Q: What does DFT-r2SCAN give for rhombohedral SrMgSeTe in R3m, No. 160?
A: The V/N is 28.5 Å3/atom.

Q: What does PET-OMat-S (machine-learned potential) give for tetragonal Pb<sub>3</sub>Si<sub>11</sub> in I-4m2, No. 119 (remark: without LO-TO splitting)?
A: The highest Γ-point phonon frequency is 458 cm⁻¹.

Task: estimate the DFT-HSE06 result for trigonal Na<sub>2</sub>ThP<sub>2</sub> in P-3m1, No. 164 (uniaxial strain ε = +1.5% along [0001]).
Answer: calculated energy gap 1.96 eV

Task: estimate the PET-OMAD-S (machine-learned potential) result for In2Se5 in I4/m.
Answer: V/N 26.5 Å3/atom

Task: estimate the DD-RSH-CAM result for monoclinic CsRb<sub>2</sub>Ir<sub>3</sub>S<sub>6</sub> in Cm, No. 8 (under biaxial strain of +1% in the (001) plane).
Answer: calculated energy gap 2.72 eV

Task: estimate the GAM result for inverse perovskite Ca<sub>3</sub>SnO (uniaxial strain ε = -1.5% along [111]).
Answer: E<sub>strain</sub> 2.087 meV/atom and tension-positive uniaxial stress -1.728 GPa

Task: estimate the DFT-PBEsol result for InBi in P4/nmm (+2.25% shear strain between [100] and [001]) (remark: without LO-TO splitting).
Answer: highest Γ-point phonon frequency 117 cm⁻¹

Q: What does PET-OMAD-S+D3(BJ) (machine-learned potential) give for monoclinic CuAlTe<sub>2</sub> in Pm, No. 6 (at a pressure of 0.5 GPa) (remark: doubtful)?
A: The V/N is 22.7 Å3/atom.

Q: What does GFN1-xTB (tight binding) give for trigonal WZrS<sub>2</sub>Se<sub>2</sub> in P3m1, No. 156 (remark: doubtful: it relaxed to a cell whose proportions differ from the given one's by over 8%; without LO-TO splitting)?
A: The highest Γ-point phonon frequency is 374 cm⁻¹.

Task: estimate the PET-OMat-S (machine-learned potential) result for orthorhombic Cu<sub>2</sub>GeSe<sub>3</sub> (under biaxial strain of +0.5% in the (010) plane).
Answer: V/N 22.4 Å3/atom
Experiment gives unstrained Cu2GeSe3 (Cc) a volume of 21.48 Å³/atom (293 K, diffraction).

Q: What does DFT-HSE06 give for trigonal HfSnSe<sub>2</sub>Te<sub>2</sub> in P-3m1, No. 164?
A: The near-Fermi-level density of states (DOS, window half-width ≈ 0.2 eV) is 0.170 states/eV per atom.

Task: estimate the DFT-PBEsol result for MgNiTh2N4 in Pmm2 (+1.5% shear strain between [001] and [100]).
Answer: lowest q = 0 optical phonon frequency ν<sub>opt</sub> (minus sign if imaginary) 72.53 cm⁻¹

Task: estimate the TASK result for monoclinic Mg<sub>2</sub>Zn<sub>2</sub>Se<sub>3</sub>Te in Cm, No. 8 (remark: doubtful).
Answer: harmonic mean of the directional hole effective masses 0.566 mₑ

Q: What does DFT (LDA) give for tetragonal PbSe<sub>2</sub> in I4/mcm, No. 140?
A: The calculated energy gap is 0.00 eV.

Q: What does SevenNet-0 (machine-learned potential) give for orthorhombic Mo<sub>2</sub>PtCu in Pmm2, No. 25 (remark: without LO-TO splitting)?
A: The highest Γ-point phonon frequency is 198 cm⁻¹.

Task: estimate the DFT (LDA) result for rhombohedral CoI<sub>3</sub> in R-3, No. 148 (at a pressure of 6 GPa).
Answer: lowest q = 0 optical phonon frequency ν<sub>opt</sub> (minus sign if imaginary) 77.08 cm⁻¹

Task: estimate the DFT-PBEsol result for monoclinic NaNb<sub>3</sub>O<sub>8</sub> in C2/c, No. 15.
Answer: G<sub>Hill</sub> 52.90 GPa, E<sub>VRH</sub> 135.9 GPa, Voigt-Reuss-Hill Poisson ratio ν<sub>VRH</sub> 0.285, aggregate compressional wave velocity V<sub>P</sub> 5.999 km/s and shear sound speed (polycrystalline) 3.290 km/s

Q: What does DFT-r2SCAN give for orthorhombic Si<sub>2</sub>CGe in Pmn2<sub>1</sub>, No. 31 (uniaxial strain ε = +2.4% along [010])?
A: The V/N is 14.9 Å3/atom.

Q: What does SevenNet-l3i5 (machine-learned potential) give for CrPt2Pd in P4/mmm?
A: The V/N is 15.0 Å3/atom.

Q: What does DFT-PBEsol give for monoclinic Ca<sub>4</sub>As<sub>2</sub>ClBr in P2/m, No. 10 (remark: doubtful)?
A: The m<sub>e</sub>* is 0.43 mₑ.

Q: What does MACE-MPA-0 (machine-learned potential) give for LaGaSe2 in P21 (+1% biaxial strain in the (001) plane)?
A: The lowest q = 0 optical phonon frequency ν<sub>opt</sub> (minus sign if imaginary) is 50.65 cm⁻¹.

Q: What does HLE16 give for triclinic CuAgCdSiSe<sub>2</sub>Te<sub>2</sub> in P1, No. 1?
A: The m<sub>e</sub>* is 0.17 mₑ.

Task: estimate the GW (G0W0 from r2SCAN) result for rhombohedral ZrS<sub>2</sub> in R-3m, No. 166 (under biaxial strain of +1.5% in the (0001) plane).
Answer: calculated energy gap 1.81 eV
Experiment gives unstrained ZrS2 (1T octahedral layered, P-3m1) a band gap of 1.68 eV.

Task: estimate the DFT-r2SCAN result for rhombohedral Al<sub>3</sub>B<sub>2</sub>NAs<sub>4</sub> in R3m, No. 160 (lattice parameters set to Ga<sub>3</sub>B<sub>2</sub>NAs<sub>4</sub> values) (remark: without LO-TO splitting).
Answer: highest Γ-point phonon frequency 694 cm⁻¹